First-principles data

SSeSn (Cc, monoclinic) / optB88-vdW / ΔHf: -0.37 eV/atom
Mn2Pt3 (I4/mmm, tetragonal) / PBEsol+SOC (remark: not the ground state) / magnetization M: 1.63 μB/atom
InLuMg2Y2 (P-3m1, trigonal) / r²SCAN+D3(BJ)-ATM / average volume per atom: 25.9 A^3/atom
OTiZr3 (Pm-3m, cubic) / RPA@r²SCAN / ΔHf: -1.14 eV/atom
InNbO4 (F-43m, cubic) / mBEEF / average volume per atom: 29.2 A^3/atom; vs observed: InNbO4 (P2/c): volume = 11.96 Å³/atom (diffraction)
B3 CaO / PET-OMAD-S (machine-learned potential) / average volume per atom: 17.4 A^3/atom; vs observed: CaO (Fm-3m): volume = 13.92 Å³/atom (298 K, diffraction)
KO3Ta (R-3, rhombohedral) / DFT (PBEsol) / K0: 80 GPa; vs observed: KO3Ta (cubic perovskite, Pm-3m): bulk modulus = 235 GPa (adiabatic)
F6MgTi (Fm-3m, cubic), same cell size and shape as MgHfF6 / HSE06 hybrid DFT / theoretical band-gap energy: 6.65 eV
Ag2In2S3Se (C2, monoclinic), +0.5% equibiaxial strain in (001) / DFT-LDA / average volume per atom: 24.2 A^3/atom
CoCu2 (P-62m, hexagonal) / PBEsol+DMFT / highest long-lived on-site d-electron moment in the paramagnetic (PM) phase: 1.185 μ_B / instantaneous d-shell moment (maximum over sites): 1.669 μ_B / m*/m_band: 3.130
Ca4SnGeP4 (Cm) / DFT (PBEsol) / ΔHf: -0.83 eV/atom
Ge2LaNi (R-3m, rhombohedral) / PET-OMat-S (machine-learned potential) / minimum optical phonon frequency ω_min at the Γ point (imaginary modes negative): 114.6 1/cm
CaNiGa2 (Cmcm) / r2SCAN meta-GGA / theoretical density: 5.507 g cm⁻³ / mean nearest-neighbour distance: 2.540 Å / unit cell dimension a: 4.008 Å / lattice parameter b: 10.40 Å / lattice parameter c: 6.896 Å / ⟨dNN⟩ (Ni site, 9-fold coordination): 2.641 Å; vs observed: a = 4.058, b = 10.364, c = 6.959 Å (293 K, Guinier X-ray powder diffraction, on the paper's own axes)
HfN3NbZr (P-6m2, hexagonal) / r2SCAN meta-GGA / electronic density of states near the Fermi level (within about 0.4 eV): 0.354 states/eV per atom
NiRu (P-3m1, trigonal) / MS-B86bl / average volume per atom: 12.2 A^3/atom
FePtRhV (Pmmm, orthorhombic), +0.5% [001] uniaxial strain / PET-OMat-S (machine-learned potential) (remark: without LO-TO splitting) / highest optical phonon frequency at Γ: 223 1/cm
Cs2I4Mg (I4/mmm, tetragonal) / DFT (PBEsol) / average electron effective mass: 0.43 mₑ
Cu4Hg (I4/m, tetragonal), -1% [110] uniaxial strain / r2SCAN meta-GGA / electronic density of states near the Fermi level (within about 0.2 eV): 0.273 states/eV per atom / strain energy: 0.300 meV atom⁻¹ / uniaxial normal stress (compression negative): -0.525 GPa
La2GaFeO6 (R-3) / DFT (PBEsol) (remark: not the ground state) / maximum atom-resolved spin moment: 3.863 μ_B
TaRuGe (P-6m2) / r2SCAN meta-GGA / ΔHf: -0.36 eV/atom
BNi2 (I4/mcm, tetragonal) / PET-MAD-S 1.6 (machine-learned potential) / average volume per atom: 8.6 A^3/atom; vs observed: volume = 8.82 Å³/atom (diffraction)
Ge2Hg2P3Sb (C2, monoclinic) / DFT (PBEsol) (remark: without LO-TO splitting) / highest optical phonon frequency at Γ: 357 1/cm
MgNi2ScY (I-4m2, tetragonal) / r2SCAN meta-GGA / electronic density of states near the Fermi level (within about 0.2 eV): 0.781 states/eV per atom
Ag3Pt (I4/mmm) / r2SCAN meta-GGA / e-ph resistivity at 300 K (I ∥ ab): 2.568 μΩ-cm / 300 K lattice-scattering resistivity along c: 2.599 μΩ-cm / electron-phonon coupling constant λ: 0.104 / electronic mean free path ℓ at 300 K: 47.14 nm
cubic Br6Rb2Te / r2SCAN meta-GGA / average volume per atom: 35.6 A^3/atom
Mg2SeTe (I-42d), -1.5% biaxial strain in the (100) plane / r2SCAN meta-GGA (remark: without LO-TO splitting) / highest optical phonon frequency at Γ: 307 1/cm
LaAgSi (I41md), +2.4% biaxial strain in the (001) plane, other dimensions held / r2SCAN meta-GGA (remark: without LO-TO splitting) / highest optical phonon frequency at Γ: 273 1/cm
Fe3HfRu3Si3Zr2 (Imm2, orthorhombic) / MACE-MPA-0 (machine-learned potential) / ΔHf: -0.52 eV/atom
Br6GeRbSb (P312, trigonal) / optB88-vdW (remark: doubtful: it relaxed to a cell whose proportions differ from the given one's by over 8%) / average electron effective mass: 0.61 mₑ
Sc6Sn2SiTe3 (C2/m), at 1 GPa / revTPSS / theoretical band-gap energy: 0.00 eV
famatinite (Cu3S4Sb), +1.6% equibiaxial strain in (100) / r²SCAN+SOC / electronic density of states near the Fermi level (within about 0.2 eV): 0.160 states/eV per atom / strain energy: 2.491 meV atom⁻¹ / mean in-plane stress σ∥ (positive = tensile): 1.318 GPa
Cs2CaCdSb2 (P-4m2) / DFT (PBEsol) / ΔHf: -0.66 eV/atom